Simulation summary

phonons alone in r2SCAN, at 300 K run on hexagonal Zr₂CdC (space group P6₃/mmc) finished: electron λ_mfp(300 K) = 6.4 nm
PET-OMAD, anharmonic (SCPH) (on a structure that the potential relaxed and DFT didn't) run on KMgI3 (space group P63/mmc), temperature: 300 finished: lowest static phonon frequency in the supercell at 300 K (SCPH, machine-learned potential) = -14 cm-1, static frequency of the softest cell-doubling mode at 300 K (SCPH, machine-learned potential) = -7 cm-1, anharmonicity measure σ^A at 300 K (SCPH, MLIP) = 0.54
r2SCAN, for the best-conducting or the mean polarisation run on orthorhombic InSn₄ (space group Cmmm) finished: lowest plasmon energy (best-conducting or mean polarization) = 13.27 eV
r2SCAN+rVV10 run on monoclinic Li₂CeBr₂Cl₄ (space group C2/m) finished: E_f = -2.0 eV/atom
r2SCAN+rVV10 run on triclinic RbBi₂Br₇ (space group P1̄) finished: net magnetization = 0.0 μB per atom
PBEsol, quasi-harmonic to first order run on rhombohedral LaThP₂ (space group R3̄m) finished: mean linear thermal expansivity at 300 K calculated with the PBEsol functional = 7.0 ×10⁻⁶ K⁻¹, average linear thermal expansion coefficient from 300 to 1000 K calculated with PBEsol = 7.5 ×10⁻⁶ K⁻¹, PBEsol Grüneisen parameter γ at 300 K = 1.34, PBEsol thermal pressure coefficient at 300 K = 2.05 MPa/K
DFT (r2SCAN) run on hexagonal Ca₃AgSi₅ (space group P6̄2m) finished: average volume per atom = 21 A^3/atom
DFT (r2SCAN) run on orthorhombic PdSe₂ (space group Pnnm) finished: calculated band-gap energy = 0.1 eV; vs expt.: PdSe2 (layered pentagonal, Pbca): band gap = 0.5 eV (optical transmission and reflection)